Computed values

Mg₃₀MnCrO₃₂ [P4/mmm, tetragonal]
functional: r²SCAN+U
bulk modulus K: 165 GPa

Ta₃AlC [Pm3̄m, cubic]
functional: DFT (r2SCAN)
remark: the magnetic order is undecided
maximum atomic magnetic moment μ_max: 0.14 μ_B
μ0M: 0.17 T
absolute spin polarisation at the Fermi level: 4 %
energy gain of the FM state over the most stable alternative spin configuration: 3 meV per magnetic atom

alpha-PbO2-type SnO₂
functional: r²SCAN+rVV10
shear modulus μ: 91 GPa
Young's modulus: 239 GPa
experiment: SnO2 (P42/mnm): shear modulus = 98 GPa (polycrystal, ultrasonic), Young's modulus = 233 GPa

Y₂Cu₂Sn [P4/mbm, tetragonal]
functional: DFT (r2SCAN)
magnetic moment per atom: 0.00 μ_B/atom

(311) UNi₄Pt surface [F4̄3m, cubic]
functional: DFT (r2SCAN)
surface energy: 2.21 J/m^2

AlTaO₄ [C2/m, monoclinic], temperature: 300, mass of: Al, mass: 92.9
functional: Boltzmann equation in r²SCAN, with Al's mass set to 92.9
relative coherence contribution to the lattice thermal conductivity at room temperature (BTE, r2SCAN, one element's mass changed): 2.21 %
four-phonon scattering fraction for heat-carrying modes at room temperature from the Boltzmann transport equation with r2SCAN and an altered atomic mass for one element: 3.1 %
mean free path above which phonons carry half of the heat at room temperature (Boltzmann transport equation, r²SCAN, altered mass for one element): 94.2 nm
lattice thermal conductivity along the a axis at room temperature from the Boltzmann transport equation in r2SCAN with the atomic mass of one element changed: 12.80 W m⁻¹ K⁻¹
b-direction κph at room temperature from the Peierls–Boltzmann equation at the r²SCAN level, with one element assigned a different atomic mass: 17.72 W m⁻¹ K⁻¹
c-axis lattice thermal conductivity at room temperature from the Boltzmann transport equation in r2SCAN with the atomic mass of one element altered: 13.87 W m⁻¹ K⁻¹

Ti₄TaC₄ [I4/m, tetragonal]
functional: the bands' velocities (r²SCAN, with PBEsol's spin-orbit correction)
unscreened plasma frequency (r2SCAN, spin-orbit corrected where applicable): 3.70 eV

(011̄) SrZnMn(PO₄)₂ surface [P1̄, triclinic]
functional: r²SCAN+U
surface energy: 0.48 J/m^2

NaLaSe₄ [P4/nbm, tetragonal], temperature: 600, carriers: electrons, doping: 19
functional: phonons at Γ and the response to a field (r²SCAN+rVV10)
static dielectric constant used in AMSET: 11.6
effective polar phonon energy: 23 meV

CaVO₂ [R3̄m, rhombohedral], temperature: 300, mass of: Ca, mass: 137.0
functional: Boltzmann equation in r²SCAN+U, with Ca's mass set to 137
remark: without scattering by spins
κl,avg (300 K, BTE, r2SCAN+U, mass of one element modified): 18.65 W m⁻¹ K⁻¹
κL along the highest-κL direction with one element's mass modified (BTE, r²SCAN+U, 300 K): 19.90 W m⁻¹ K⁻¹
lowest directional κL at room temperature (r2SCAN+U, phonon BTE, one element's mass altered): 16.13 W m⁻¹ K⁻¹
r²SCAN+U Boltzmann-transport phonon thermal conductivity anisotropy factor (maximum/minimum) at room temperature with one element's atomic mass altered: 1.23
directionally averaged lattice thermal conductivity of the isotopically pure crystal at room temperature from the Boltzmann transport equation using r²SCAN+U, with an altered atomic mass for one element: 19.56 W m⁻¹ K⁻¹
κ_lat(300 K) along the a axis from the BTE with r2SCAN+U force constants and mass substitution on one element: 19.90 W m⁻¹ K⁻¹

Y₂GeTe₄ [C2/m, monoclinic]
functional: hybrid DFT (HSE06)
theoretical direct gap Eg^dir: 1.47 eV

InAlO3 [P63/mmc]
functional: DFT (r2SCAN)
electron band mass: 0.30 m_0

Mg₂Ga [P6̄2c, hexagonal]
functional: DFT (r2SCAN)
theoretical band gap Eg: 0.00 eV

Hf₂GeC MAX phase
functional: DFT (r2SCAN)
magnetic moment per atom: 0.00 μ_B/atom

AgIn₃As₂Te₂ [P4̄m2, tetragonal]
functional: r²SCAN+rVV10
bulk modulus K: 52 GPa

HfNF [P2₁/c, monoclinic], temperature: 300
functional: Boltzmann equation in PET-OMAD, on a structure that the potential relaxed and DFT didn't
orientationally averaged κph at room temperature from the BTE with MLIP force constants: 6.11 W m⁻¹ K⁻¹
maximum directional lattice thermal conductivity κ_lat at room temperature (BTE with MLIP force constants): 8.13 W m⁻¹ K⁻¹
min. principal κL (300 K, BTE, MLIP): 3.65 W m⁻¹ K⁻¹
κph anisotropy ratio (max/min, 300 K, MLFF + BTE): 2.23
isotropic average of κl at room temperature in the absence of isotopic disorder (MLFF-based Boltzmann transport calculation): 6.13 W m⁻¹ K⁻¹
mean frequency-normalised phonon linewidth at room temperature from MLIP-based Boltzmann transport: 2.64 %